First-principles data

Q: What does r2SCAN meta-GGA give for the (110) surface plane of Ni₂PtRh [P4mm] (3.8 Å thick film)?
A: The density of states within about 0.2 eV of the Fermi energy is 0.976 states/eV per atom, the spin polarization P close to the Fermi level is -55.21 % and the maximum local spin moment is 1.160 Bohr magnetons.

Task: estimate the BEEF-vdW result for the (100) surface plane of Pt₄La₄Sr [I4/m] (19.1 Å thick film).
Answer: density of states within about 0.2 eV of the Fermi energy 0.674 states/eV per atom

Task: estimate the DFT (PBEsol) result for a (110) slab of Ag₂RhSr₄ (around 13 Å in thickness, indices relative to the ordered structure's axes).
Answer: density of states within about 0.2 eV of the Fermi energy 0.677 states/eV per atom

Q: What does PBEsol+SOC give for the (100) surface of CaPdMnGe2 [I-4m2] (4.1 Å film)?
A: The density of states within about 0.2 eV of the Fermi energy is 0.616 states/eV per atom, the maximum local spin moment is 3.792 Bohr magnetons and the largest orbital moment magnitude on any atom is 0.010 Bohr magnetons.

Task: estimate the SCAN+rVV10 result for the (110) surface plane of Fe₂MoV [P4/mmm] (5.8 Å thick film) (remark: doubtful).
Answer: density of states within about 0.2 eV of the Fermi energy 0.887 states/eV per atom, spin polarization P close to the Fermi level -34.17 % and maximum local spin moment 2.295 Bohr magnetons

Task: estimate the DFT (PBEsol) result for the (001) surface plane of ScYMg [P4/nmm] (13.8 Å thick film).
Answer: density of states within about 0.2 eV of the Fermi energy 2.036 states/eV per atom

Task: estimate the DFT (PBEsol) result for the (110) surface plane of PdRh₂Ru [P4/mmm] (7.6 Å thick film).
Answer: density of states within about 0.2 eV of the Fermi energy 1.309 states/eV per atom

Task: estimate the HSE06 hybrid DFT result for CrP2 [C2/m].
Answer: density of states within about 0.2 eV of the Fermi energy 0.118 states/eV per atom

Measurements on MgTb (Pm-3m) find an ordered moment of 7.34 μB (for Tb, 4.2 K, neutron diffraction).
Q: What does r2SCAN meta-GGA give for MgTb [Pm-3m]?
A: The density of states within about 0.2 eV of the Fermi energy is 3.640 states/eV per atom, the mean carrier speed at the Fermi energy is 0.863 10⁵ m/s, the spin polarization P close to the Fermi level is -76.35 % and the maximum local spin moment is 5.969 Bohr magnetons.

Task: estimate the DFT-LDA result for HfAgCuIn [F-43m].
Answer: density of states within about 0.2 eV of the Fermi energy 0.350 states/eV per atom and mean carrier speed at the Fermi energy 7.021 10⁵ m/s

Q: What does DFT (PBEsol) give for EuPdP [P63/mmc]?
A: The density of states within about 0.2 eV of the Fermi energy is 1.976 states/eV per atom, the spin polarization P close to the Fermi level is 88.54 % and the maximum local spin moment is 6.609 Bohr magnetons.

Task: estimate the r2SCAN meta-GGA result for a (100) slab of CoSe₂ (approx. thickness 9 Å, Te instead of the outermost Se).
Answer: density of states within about 0.2 eV of the Fermi energy 0.588 states/eV per atom